Compound & Space group & System & Method & Remark & Result & measured \\
\hline
K2HoWO4(PO4) & Ibca & - & DFT-HSE06 & 4f levels left out & calculated smallest direct band-gap energy Eg,dir 6.20 eV; calculated band gap including spin-orbit coupling 6.16 eV & - \\
monoclinic YMn8Fe4(11-1) slab & #8 & - & DFT-r2SCAN & - & surface energy 1.82 J/m^2 & - \\
ilmenite-type NiMnO3 & - & - & DFT-r2SCAN & - & calculated electronic band gap 1.74 eV & NiMnO3 (rhombohedral, R-3): band gap = 2.2 eV (nanostructure, UV-visible absorption) \\
monoclinic NiGeP(100) slab & #14 & - & DFT-r2SCAN & - & meta-GGA (r2SCAN) adsorption energy for *O 0.46 eV; meta-GGA (r2SCAN) adsorption energy for *C 3.90 eV; r²SCAN adsorption energy difference ΔE_C* − ΔE_O* 3.438 eV & - \\
cubic CdZn3Se4 & #215 & Cl in an interstitial position & DFT-r2SCAN & - & relaxation volume of one Cl interstitial 25.7 Å3; net spin moment change of the simulation cell after inserting one chlorine atom 1 Bohr magnetons & - \\
orthorhombic Y2TiO5 & #62 & Al in an interstitial position & r²SCAN, against HSE06's band edges & - & acceptor ionisation energy (EA − EV) 4.66 eV; depth of the deepest CTL from the closest band edge 1.51 eV & - \\
CaReN3 & C2/c & - & DFT-HSE06 & - & net magnetization 0.00 μB/atom & - \\
tetragonal HgInAlS4 & #82 & - & r²SCAN+rVV10 & - & shear modulus 18 GPa; elastic modulus (E) 46 GPa & - \\